First-principles data

DFT-HSE06 run on monoclinic Zn2NH2F3 (No. 5) finished: theoretical direct band gap = 5.28 eV
DFT-r2SCAN run on Li4Pd3O8 (R-3m) finished: ΔE_f = -1.12 eV per atom
DFT-r2SCAN run on tetragonal cesium thallium tantalum sulfide CsTl2TaS4 (No. 112) finished: ΔE_f = -1.03 eV per atom
DFT-HSE06 run on monoclinic sodium tin sulfide Na2SnS3 (No. 12) finished: theoretical direct band gap = 2.71 eV
DFT-r2SCAN run on NiThTe3 (Cmcm) finished: density ρ = 8.43 g/cm3, E_hull (compound itself excluded from the hull) = 50 meV/atom, E_coh = 4.37 eV per atom
DFT-r2SCAN run on monoclinic calcium iridium boride Ca2Ir2B (No. 15) finished: magnetic moment per atom = 0.00 μB/atom
DFT-HSE06 run on orthorhombic sodium antimonide NaSb (No. 19) finished: ΔE_f = -0.39 eV per atom [experimental value: NaSb (P21/c): formation enthalpy = -64 kJ/mol (298 K, thermochemical tables)]
DFT-PBE run on tetragonal titanium aluminum silicide TiAl2Si (No. 119) finished: density ρ = 3.62 g/cm3, E_hull (compound itself excluded from the hull) = 17 meV/atom, E_coh = 4.58 eV per atom, DOS at the Fermi level = 0.27 per eV per atom
DFT-r2SCAN run on orthorhombic barium cobalt nitride BaCoN (No. 62) (remark: the magnetic order is undecided) finished: site magnetic moment (max.) = 1.54 μB, net magnetization = 0.33 T, magnitude of the spin polarisation of the Fermi-level density of states = 54 %, energy of the lowest non-ferromagnetic order relative to the ferromagnetic state = 3 meV per magnetic atom
r2SCAN+rVV10 run on monoclinic ZrSeS2 (No. 11) finished: ΔE_f = -1.33 eV per atom
DFT-PBE run on ZnSiN2 (I-42d) finished: V/N = 10.5 Å³/atom
DFT-HSE06 run on monoclinic intermetallic Cs3SrTlPb3 (No. 12) finished: theoretical energy band gap = 0.78 eV